DFT results

optPBE-vdW gives Ba₃FeSn₂O₉ (P3̄m1) a volume of 14.0 Å³ per atom.
r²SCAN predicts that Zr₃HfO₈ (Pmm2) (remark: doubtful) has a hole mass (harmonic mean over directions) of 1.599 m_e.
LDA predicts that Ga₂Al₂N₃As (Cm) (in the unit cell of Ga₂Al₂N₃P) has a density of states within about 0.2 eV of the Fermi level of 0.064 states/eV per atom.
PBEsol gives Mo₂Mn (I4/mmm) (in the unit cell of Nb₂Mn) a density of states within about 0.2 eV of the Fermi level of 1.337 states/eV per atom, a mean Fermi velocity of 3.067 10⁵ m/s, a spin polarisation near the Fermi level of 52.22 % and a largest spin moment on one atom of 1.843 μB.
HSE06 predicts that ZnCdBi8 (P-1) (remark: doubtful) has a density of states within about 0.2 eV of the Fermi level of 0.264 states/eV per atom.
DSH gives Ge₃SeTe₂ (P3m1) a computed band gap of 0.62 eV.
rVV10 predicts that C₁₀H₆N₂O₄ (P1̄) has a computed smallest direct gap of 1.932 eV.
MACE-MPA-0 (machine-learned potential) gives Co5Pd4Ni (P3m1) a volume of 12.9 Å³ per atom.
LAK gives NbW3SSe7 (P3m1) a density of states within about 0.4 eV of the Fermi level of 0.216 states/eV per atom.
Experimentally, TiS2 (P-3m1) has a volume of 19.14 Å³/atom (diffraction). GFN1-xTB (tight binding) gives 1T-TiS₂ (remark: doubtful: it relaxed to a cell whose proportions differ from the given one's by over 8%) a volume of 17.3 Å³ per atom.
PBEsol gives Ti3Ni2In3 (P-62m) a density of states within about 0.2 eV of the Fermi level of 1.007 states/eV per atom, a spin polarisation near the Fermi level of 7.45 % and a largest spin moment on one atom of 0.069 μB.
PBEsol predicts that Na₂AlH₅ (P4/mmm) ((110) plane strained biaxially by +1.2%) has a computed band gap of 1.64 eV.